DFT results

Formula	Space group	System	Functional	Remark	Volume [Å³ per atom]	measured
Sr2Cu3O5	Immm	-	DFT (r2SCAN)	-	12.4	-
YSc3O6	P2_1/m	-	DFT (r2SCAN)	-	11.5	-
Cu2Si0.25Ge0.75Se3	Cc	random alloy	DFT (r2SCAN)	-	21.3	-
Pb0.233La0.767Te	Fm-3m	random alloy	r2SCAN+rVV10	The cell didn't keep the structure that is given, since its atoms moved up to 1.5 Å from their sites, so its values are those of a distorted form	34.9	-
MnCo0.5Ni0.5Si	Pnma	randomly mixed alloy	DFT (r2SCAN)	-	11.9	-
Bi3TeCl7	P3m1	-	r2SCAN+rVV10	-	32.5	-
YPd2O4	I4_1/a	-	DFT (r2SCAN)	-	11.8	-
CaAl2Ga2O7	C2/c	random alloy	DFT (r2SCAN)	-	13.0	-
FeNb2Se6	C2/m	-	r2SCAN+rVV10	-	22.0	-
BaPdSi3	I4mm	-	DFT (r2SCAN)	-	19.9	-
ScPd2Sn0.5Al0.5	Fm-3m	randomly mixed alloy	DFT (r2SCAN)	-	16.7	-
Ca4RuO6	R-3c	-	DFT (r2SCAN)	-	12.7	-
LuV0.75As0.25O4	I4_1/amd	randomly mixed alloy	DFT (r2SCAN)	-	12.7	-
V0.5Al1.5O3	R-3c	randomly mixed alloy	r2SCAN+U	-	8.9	-
TaFe0.75Ru0.25P	Pnma	random alloy	DFT (r2SCAN)	-	12.8	-
CdZnSi2P4	I-4	-	DFT (r2SCAN)	-	20.1	-
GdScO3	P63/mmc	-	DFT (r2SCAN)	-	13.9	GdScO3 (Pnma): volume = 12.47 Å³/atom (diffraction)
ilmenite-type LiNbO3	-	-	DFT (r2SCAN)	-	11.1	volume = 11.26 Å³/atom (diffraction)
BaSrTa2O7	Immm	-	DFT (r2SCAN)	-	14.4	volume = 14.35 Å³/atom (diffraction)
HfNb2C2	Immm	-	DFT (r2SCAN)	-	13.9	-
Sc4HfN5	Immm	-	DFT (r2SCAN)	-	11.4	-
Zr5S8	R-3m	-	DFT (r2SCAN)	-	21.1	-
CuW0.25Mo0.75O4	P-1	randomly mixed alloy	DFT (r2SCAN)	-	11.1	-
Ti3Al0.75Si0.25C2	P6_3/mmc	randomly mixed alloy	DFT (r2SCAN)	-	12.5	-
TlCu2TeCl8	P-1	-	r2SCAN+rVV10	-	24.9	-
TlTaOBr2Cl2	C2	-	r2SCAN+rVV10	-	25.2	-
Zn0.622Sn0.378S	F-43m	randomly mixed alloy	DFT (r2SCAN)	The cell didn't keep the structure that is given, since its atoms moved up to 2.1 Å from their sites, the atoms of one kind of site moved 0.29 Å together and it was strained by 4%, so its values are those of a distorted form	22.8	-
Ba0.35Ca0.65MoO4	I4_1/a	randomly mixed alloy	DFT (r2SCAN)	-	14.3	-
Ba5Ta2O9(O2)	C2/c	-	DFT (r2SCAN)	-	16.2	-
V5W3	Cmmm	-	DFT (r2SCAN)	-	14.2	-
YV0.25Mn0.75O3	Pnma	randomly mixed alloy	r2SCAN+U	-	11.3	-
Sr2MgRuO6	C2/m	-	DFT (r2SCAN)	-	12.1	-